Computed values

Experiment gives Ca3O6W (P21/c) a formation enthalpy of -2930.5 kJ/mol (298 K).
Task: estimate the vdW-DF2 result for double perovskite Ca₃O₆W.
Answer: formation energy -3.21 eV per atom

Task: estimate the HSE06 hybrid DFT result for hexagonal Laves phase Os₂Y.
Answer: volume per atom 17.7 Å³/atom

In the lab, BaO3Sn (Pm-3m) shows an electronic permittivity of 4.3 (cubic perovskite, single crystal, 300 K, spectroscopic ellipsometry).
Q: What does PBE+D3 give for cubic BaO₃Sn in Pm-3m?
A: The high-frequency dielectric constant ε∞ is 5.01.

Experiment gives La10OSe14 (I41/acd) a volume of 26.70 Å³/atom (293 K, diffraction).
Task: estimate the optB88-vdW result for La₁₀OSe₁₄ in I4₁/acd.
Answer: volume per atom 27.0 Å³/atom

When CaGeO3 (Pnma) is measured, the bulk modulus is 198 GPa (perovskite, isotropic aggregate).
Task: estimate the PBE0 result for CaGeO₃ perovskite in Pnma.
Answer: bulk elastic modulus 202 GPa

Q: What does r²SCAN+rVV10 give for zircon-type O₄PYb (remark: in its own antiferromagnetic order)?
A: The total magnetic moment per atom is 0.00 μ_B/atom.

Q: What does rVV10 give for Fe2CoGa in F-43m?
A: The cell length a is 5.747 angstrom.

Experiment gives Al2Mn3O12Si3 (Ia-3d) a shear modulus of 96.3 GPa (spessartite, garnet, single crystal, 298 K, 95 mol% spessartite), a Poisson's ratio of 0.274 (garnet, single crystal, 298 K, Hill average of single-crystal constants, resonance), a C11 of 309.5 GPa (spessartite, garnet, single crystal, 298 K, 95 mol% spessartite) and a C12 of 113.5 GPa (spessartite, garnet, single crystal, 298 K, 95 mol% spessartite).
Q: What does r²SCAN+U give for Al₂Mn₃O₁₂Si₃ garnet?
A: The aggregate shear modulus is 95.0 GPa, the E_iso is 242 GPa, the Poisson's ratio (polycrystalline average) is 0.274, the elastic stiffness coefficient c11 is 309 GPa, the elastic stiffness coefficient c12 is 113 GPa and the elastic stiffness coefficient c13 is 113 GPa.

In experiments on CdCu2GeS4 (Pmn21), the volume is 19.85 Å³/atom (diffraction).
Task: estimate the vdW-DF-cx result for wurtzstannite CdCu₂GeS₄.
Answer: volume per atom 19.6 Å³/atom

Task: estimate the r²SCAN+D4 result for CeRu2Si2 in I4/mmm.
Answer: formation energy -0.95 eV per atom

Q: What does HSE06 hybrid DFT give for β-Cs₂O₄S (remark: without LO-TO splitting)?
A: The highest phonon wavenumber at q = 0 (without LO–TO splitting) is 1163 cm-1.

In the lab, AgBr6Cs2Tl (Fm-3m) shows a = 11.08 Å.
Task: estimate the HSEsol result for AgBr₆Cs₂Tl in Fm-3m.
Answer: cell length a 11.014 angstrom

Q: What does DFT (PBE) give for KEuPSe4 in P21/m (remark: in its own antiferromagnetic order)?
A: The total magnetic moment per atom is 0.00 μ_B/atom.

When SbSI (Pnma) is measured, the volume is 29.73 Å³/atom (diffraction).
Q: What does rev-vdW-DF2 give for paraelectric SbSI in Pnma?
A: The volume per atom is 29.9 Å³/atom.

Task: estimate the DFT (PBE) result for half-Heusler LuPtBi in F-43m.
Answer: formation energy -0.96 eV per atom

Experiment gives Ca(OH)2 (P-3m1) a C33 of 32.6 GPa (portlandite), a C44 of 12 GPa (single crystal, Brillouin scattering) and a C66 of 31.55 GPa (portlandite).
Q: What does DFT (PBEsol) give for Ca(OH)2 in P-3m1?
A: The elastic stiffness coefficient c33 is 48.8 GPa, the elastic stiffness coefficient c44 is 10.5 GPa and the elastic stiffness coefficient c66 is 36.1 GPa.